Calculated properties

compound & symmetry & system & functional & result & experiment \\
\hline
KCu$_{2}$GeSe$_{4}$ & I-42m & - & r2SCAN+rVV10 & shear modulus 17 GPa; Young's modulus 45 GPa & - \\
Pd$_{5}$Tl$_{3}$ & Pmma & (010) surface plane & r2SCAN & surface energy 0.92 J/m² & - \\
La$_{3}$SbSe$_{3}$ & R3c & - & r2SCAN & density 6.45 g/cm³; energy above competing phases 15 meV/atom; cohesive energy 5.23 eV/atom & - \\
MgS & P4/m & - & r2SCANh & net magnetic moment 0.00 μB per atom & - \\
Sc$_{2}$NiGa & Fm-3m & (110) surface plane & r2SCAN & work function 3.64 eV & - \\
CuNbF$_{8}$ & C2/m & (001) surface plane & r2SCAN+rVV10 & semilocal ionisation energy 10.34 eV; semilocal electron affinity 8.37 eV & - \\
ZnInGaSnN4 & I-4 & neutral Ga vacancy, Ga-rich & r2SCAN & formation energy 6.57 eV & - \\
H$_{3}$P$_{7}$O$_{9}$ & P-1 & - & r2SCAN+rVV10 & depth of the self-trapped hole's level 0.75 eV; hole self-trapping energy 0.26 eV & - \\
Hf$_{4}$TaIr$_{2}$Cu$_{3}$Al$_{2}$Sn$_{3}$ & C2 & - & HSE06 & theoretical band gap 0.57 eV & - \\
Nd$_{5}$NSe$_{4}$ & C2/m & - & PBEsol & shear modulus 47 GPa; Young's modulus 119 GPa & - \\
Bi4GaGe4O14(AsO4) & Pm & - & HSE06 & volume 15.4 Å³ per atom & - \\
Tl$_{2}$Cr$_{3}$O$_{12}$ & P2$_{1}$/c & - & r2SCAN+U & volume 16.2 Å³ per atom & Tl2Cr3O12 (Pbcn): volume = 14.35 Å³/atom (293 K, diffraction) \\
Co3Ru & P-6m2 & - & r2SCAN & formation energy 0.15 eV per atom & - \\
ThFe2B2 & Fddd & (110) surface, no spin & r2SCAN & surface energy 2.10 J/m² & - \\
VMoC & Pca2$_{1}$ & - & r2SCAN & bulk modulus 287 GPa & - \\
Rb$_{7}$TlCrMo$_{7}$Sb$_{8}$O$_{48}$ & Cm & (010) surface plane, ISPIN = 1 & r2SCAN & ionization potential 6.56 eV & - \\